Calculations on CsSnH [Ama2] (shear strain of +0.75% between the [010] and [100] directions) with HSE yield an average nearest-neighbour interatomic distance of 2.166 Å, a min. H–1NN distance of 1.798 Å and a maximum distance from H to its first-shell neighbors of 1.798 Å.

Calculations on ScZn<sub>3</sub>GaSe<sub>6</sub> [R3m] with rVV10 yield a calculated bandgap energy of 0.00 eV.

With DFT-LDA, we obtain for scheelite-type ScVO4 [I41/a] a calculated lowest direct bandgap of 2.349 eV. When ScVO4 (I41/amd) is measured, the optical gap is 3.49 eV (77 K, lowest band of the luminescence excitation spectrum).

Calculations on WRu<sub>4</sub>Al<sub>3</sub> [I4/mmm] with PBEsol+DMFT yield a calculated bandgap energy of 0.00 eV.